DFT results

DFT-PBE gives cubic Pb4Se3Te (#221) an energy of mixing from PbTe and PbSe in the Fm-3m structure of 25.38 meV/atom.

DFT (LDA) gives the rhombohedral Al3As5Ga2(11-20) surface (#160) (4.1 Å thick film) an electron affinity of 3.77 eV.

HSEsol predicts that the trigonal AlGaNP(11-20) surface (#156) (3.5 Å thick film) has a theoretical smallest direct gap of 3.404 eV.

DFT-PBE predicts that a neutral Cu interstitial in WMoSe4 (P-6m2) (under +3% of biaxial strain in the (0001) plane, 24-atom cell) (remark: doubtful) has a net spin moment of the cell of 0.000 μB and a largest spin moment on one atom of 0.000 μB.

DFT (LDA) gives orthorhombic copper(II) sulfide (CuS) (#63) a density of states within about 0.4 eV of the Fermi level of 0.296 states/eV per atom.

DFT (LDA) predicts that 4H-niobium diselenide has a density of states within about 0.4 eV of the Fermi level of 0.744 states/eV per atom.

PBE+D3(BJ) predicts that the V_Te^× defect in tetradymite-type Sb2SeTe2 (35-atom supercell) has a mean outward shift of the defect site's first shell of neighbours of -0.166 Å and a largest shift of a host atom of 0.203 Å.

SevenNet-l3i5+D3(BJ) (machine-learned potential) gives the H_i^× defect in columbite titanium dioxide (24-atom supercell, O-rich conditions) a defect formation energy of 0.37 eV.

DFT-PBE predicts that the In_i^× defect in triclinic AlGa4InP6 (#1) (24-atom supercell) has a theoretical widest gap near the Fermi level of 0.883 eV and a theoretical gap between filled and empty levels of 0.000 eV.

HSE06@PBE gives a sheet of 2H-WS2 (P63/mmc) (1 layer) a theoretical band gap of 2.35 eV. Measurements on WS2 (2H monolayer, P63/mmc) find an optical gap of 1.95 eV (monolayer, film, 280 K, photoluminescence).

DFT-PBE gives monoclinic GeHfSi3Zr (#5) a density of states within about 0.4 eV of the Fermi level of 0.320 states/eV per atom.

revTPSS predicts that the W_Hf defect in cubic Laves phase HfV2 (12.5% W-doped) has a density of states within about 0.4 eV of the Fermi level of 1.755 states/eV per atom.

WC predicts that the L10 NiZn(110) surface (#123) (9.6 Å thick film) has a density of states within about 0.2 eV of the Fermi level of 0.455 states/eV per atom.

DFT-PBEsol predicts that the (101) surface plane of tetrataenite (FeNi) (16.5 Å thick film) has a work function of 4.82 eV.

SCAN gives the In_Sc^× defect (site 2 of 2) in rhombohedral InN5Sc4 (#166) (30-site supercell, all Δμ = 0 relative to the elemental phases) (remark: doubtful: it includes the strain energy of another functional's geometry) a defect formation energy of 4.92 eV.

DFT-PBEsol gives SnSiC2 (Cm) an energy of formation of 0.27 eV/atom.